Calculated properties

Q: What does rev-vdW-DF2 give for Sc4ZrCu [No. 123]?
A: The density of states within about 0.2 eV of the Fermi level is 1.306 states/eV per atom.

Q: What does GGA-PBEsol give for Ag2Al2Se3Te [No. 5] (-3% biaxial strain in (001), no Poisson relaxation) (remark: doubtful)?
A: The mean electronic relative permittivity is 7.910 and the long-wavelength refractive index (mean over directions) is 2.812.

Task: estimate the GGA-PBEsol result for Li3Ga [Fm-3m] (-3.6% biaxial strain in the (110) plane, other dimensions held) (remark: without LO-TO splitting).
Answer: highest zone-center phonon 439 cm-1

Q: What does GGA-PBEsol give for ε-Bi2O3 [Pccn] (+3% biaxial strain in the (100) plane, other dimensions held)?
A: The energy relative to the unstrained cell is 9.995 meV/atom and the mean in-plane stress, positive in tension is 2.826 GPa.

Task: estimate the WC result for chalcopyrite magnesium silicon arsenide (+1.6% biaxial strain in (100), no Poisson relaxation).
Answer: calculated smallest direct gap 1.193 eV
Experimentally, unstrained MgSiAs2 (I-42d) has a band gap of 1.83 eV.

Q: What does DFT-LDA give for Pt2Se2ClF3 [No. 1]?
A: The volume is 16.4 Å³/atom.

Q: What does MS1 give for GeSi2 [No. 156] (-1.2% uniaxial strain parallel to [0001])?
A: The energy relative to the unstrained cell is 2.044 meV/atom and the uniaxial stress, positive in tension is -2.546 GPa.

Q: What does rVV10 give for SnPtS2Te2 [No. 10] (-1.2% uniaxial strain parallel to [100]) (remark: doubtful: it relaxed to a cell whose proportions differ from the given one's by over 8%)?
A: The volume is 25.8 Å³/atom.

Q: What does PET-OMAD-S (machine-learned potential) give for Ba3Li2Zn [No. 123]?
A: The lowest optical phonon at the zone centre (negative if imaginary) is 34.25 cm⁻¹.

Task: estimate the HISS result for titanium(III) phosphide [No. 187].
Answer: lowest optical phonon at the zone centre (negative if imaginary) 299.7 cm⁻¹

Q: What does HSE06 hybrid DFT give for FeGa [No. 221] (remark: doubtful: the run may have ended in a false, metastable or unconverged electronic or spin state)?
A: The magnetic moment is 1.43 μB/atom.

Q: What does r2SCAN meta-GGA give for ReIr3 [P63/mmc]?
A: The density is 22.23 g/cm³, the mean distance to the nearest neighbour is 2.694 Å, the lattice constant a is 5.490 Å, the lattice constant c is 4.366 Å and the mean distance from the Re site to its 12 nearest neighbours is 2.720 Å.

Task: estimate the HSE06 hybrid DFT result for 2H-silver aluminium oxide (biaxial ε_∥ = +2%, (0001) plane).
Answer: calculated smallest direct gap 4.203 eV

Q: What does HSE06 hybrid DFT give for RhNi2Sn [P4/mmm]?
A: The magnetic moment is 0.29 μB/atom.

Q: What does r2SCAN meta-GGA give for NaGaSe2 [I-42d]?
A: The mean electronic relative permittivity is 4.976, the long-wavelength refractive index (mean over directions) is 2.231 and the birefringence (extraordinary less ordinary index) is 0.012.

Task: estimate the EAM (force field) result for TaAu5 [No. 12] (at 3 GPa) (remark: doubtful: it relaxed to a cell whose proportions differ from the given one's by over 8%).
Answer: volume 17.1 Å³/atom